DFT results

hexagonal AuLiIn2O4 (P-6m2) (under 4 GPa) was studied in r²SCAN, where its atomic volume equals 13.7 Å³/atom.
beta-Si3N4 (biaxially strained by +0.5% in the (0001) plane) was studied in GFN1-xTB (tight binding), where its atomic volume equals 11.4 Å³/atom. As measured, unstrained Si3N4 (P63/m) has a volume of 10.39 Å³/atom (150 K, diffraction).